Computed values

Task: estimate the r²SCAN+rVV10 result for cubic SnPtNp [F-43m].
Answer: heat of formation -0.81 eV atom⁻¹

Task: estimate the vdW-DF3-opt2 result for Bi2ScGaO6 [Cm].
Answer: heat of formation -2.08 eV atom⁻¹

When MgSO4 (Cmcm) is measured, the volume is 11.03 Å³/atom (300 K, diffraction).
Task: estimate the DFT-HSE06 result for orthorhombic MgSO4 [Cmcm].
Answer: mean atomic volume 11.2 Å^3/atom

Task: estimate the r²SCAN+rVV10 result for RbInBr2 [Pnma].
Answer: computed E_gap 3.01 eV

Q: What does DFT-r2SCAN give for tetragonal RuTi2H2 [I4/mmm]?
A: The heat of formation is -0.60 eV atom⁻¹.

Task: estimate the DFT-r2SCAN result for cubic CdCu3CsF12 [P2_13].
Answer: net spin moment 0.00 μB/atom

Q: What does r²SCAN+rVV10 give for monoclinic Pt3BrCl5 [P2_1]?
A: The heat of formation is -0.53 eV atom⁻¹.

Task: estimate the r²SCAN+U result for rhombohedral FeNi2SbO6 [R-3].
Answer: net spin moment 0.00 μB/atom

Q: What does DFT-r2SCAN give for rhombohedral ZrAlGe2N5 [R3m]?
A: The net spin moment is 0.00 μB/atom.

Q: What does DFT-HSE06 give for orthorhombic Li6AsTeI [Cmcm]?
A: The computed direct gap E_g^dir is 2.57 eV.

Task: estimate the r²SCANh result for monoclinic Ti2Lu5LiO12 [P2_1/c].
Answer: mass per unit volume 8.57 g cm⁻³ and ΔE vs. competing phases 44 meV per atom

Task: estimate the r²SCAN+rVV10 result for monoclinic CuNa2F4 [P2_1/c].
Answer: maximum magnetic moment on an individual atom 0.77 μ_B, volume magnetization μ_0M 0.14 T and energy advantage of parallel spin alignment over the best alternative arrangement 0.0 meV per magnetic atom

Q: What does DFT-r2SCAN give for rhombohedral Mn4TmGe2 [R-3m] (remark: 4f moments left out)?
A: The net spin moment is 0.00 μB/atom.

Task: estimate the PBEsol+DMFT at 600 K result for SrPbMnO4 [P4/mbm] (double counting: following, kelvin: 600).
Answer: magnetic-ion contribution to the states at the poorer edge of that gap 17 %

Q: What does r²SCAN+U give for Al2Mn3Si3O12 garnet?
A: The net spin moment is 0.00 μB/atom.

Q: What does DFT-r2SCAN give for orthorhombic Mn3NaO6 [Cmcm] (remark: the magnetic order is undecided)?
A: The net spin moment is 0.00 μB/atom.

Q: What does r²SCAN+rVV10 give for trigonal ScNa3I6 [P-31c]?
A: The mean atomic volume is 36.7 Å^3/atom.

Q: What does DFT-r2SCAN give for orthorhombic AlV2 [Immm]?
A: The mean atomic volume is 14.4 Å^3/atom.

Task: estimate the r²SCAN+U result for trigonal TiFeRbO4 [P321].
Answer: net spin moment 0.00 μB/atom

Q: What does r²SCAN+U give for Li2CoO3 [C2/m]?
A: The heat of formation is -1.68 eV atom⁻¹.

Q: What does DFT-r2SCAN give for monoclinic PdLa2H3O2 [C2/m]?
A: The net spin moment is 0.00 μB/atom.

Q: What does DFT-r2SCAN give for hexagonal Sn2Ni2VNb [P6_3/mmc]?
A: The maximum magnetic moment on an individual atom is 1.95 μ_B, the volume magnetization μ_0M is 0.26 T, the spin polarization ratio at the Fermi energy (absolute value) is 35 % and the energy advantage of parallel spin alignment over the best alternative arrangement is 72 meV per magnetic atom.

Q: What does derived from G0W0@HSE06 give for RbYCdO3 [Cmcm] (start: HSE06)?
A: The E_g(G0W0) − E_g(HSE06) is 1.07 eV.

Q: What does DFT-r2SCAN give for Co9In2Ga8 [I4/mmm]?
A: The mass per unit volume is 9.07 g cm⁻³, the ΔE vs. competing phases is 49 meV per atom, the cohesive energy E_c is 3.80 eV atom⁻¹ and the total density of states (TDOS) at E_F is 0.39 per eV per atom.